First-principles data

ZrSi4C5 (space group R3m) was studied in PET-OMat-S (machine-learned potential) (remark: without LO-TO splitting), where its highest phonon wavenumber at q = 0 (without LO–TO splitting) equals 867 cm-1. B2 cobalt monosilicide was studied in LDA, where its D(E) averaged from about 0.2 eV below to about 0.2 eV above E_F equals 0.995 states/eV per atom, its average Fermi velocity equals 2.722 10⁵ m/s, its maximum site-projected spin moment equals 0.046 Bohr magnetons and its spin polarisation of the electronic states near the Fermi level equals -51.56 %. pseudobrookite magnesium dititanate (-1% isotropic strain within the (001) plane) was studied in PBE, where its distance from Mg to its farthest first-shell neighbor equals 2.233 Å and its strain component in the direction normal to (001) equals 0.812 %. Within r²SCAN+D3(BJ), InGaSSe (space group No. 160) is found to have a volume per atom of 25.3 A^3/atom. silicon(IV) oxide (SiO2) (space group No. 56) was studied in HSE06@PBE, where its theoretical lowest direct band-gap energy E_dir equals 7.557 eV. In the lab, SiO2 (P42/mnm) shows an optical gap of 8.75 eV (single crystal, 290 K, optical absorption threshold). Within LDA, cerium hexaboride (CeB6) (space group No. 221) (remark: doubtful) is found to have a D(E) averaged from about 0.2 eV below to about 0.2 eV above E_F of 0.709 states/eV per atom and a spin polarisation of the electronic states near the Fermi level of 56.21 %. GeGaSbSe4 (space group I-4m2) was studied in PW91, where its D(E) averaged from about 0.2 eV below to about 0.2 eV above E_F equals 0.318 states/eV per atom. AgNS3 (space group No. 161) was studied in PBE (remark: doubtful), where its D(E) averaged from about 0.2 eV below to about 0.2 eV above E_F equals 0.391 states/eV per atom.